Calculated properties

CuInC$_2$O$_6$ (R$\bar{3}$), +0.75% biaxial strain parallel to (0001) | PBEsol+D3(BJ) | calculated minimum direct energy gap 0.269 eV
W2S3Se, sheet | HSE06 hybrid DFT (remark: doubtful) | E$_{vac}$ − E$_{VBM}$ 5.71 eV
ZnAu2Sb2 (I4/mmm) | DFT (PBEsol) | ΔE$_f$ 0.18 eV/atom
hcp Sr | DFT (PBEsol) | mean atomic volume 52.3 A^3/atom [expt.: Sr (Fm-3m): volume = 56.32 Å³/atom (diffraction)]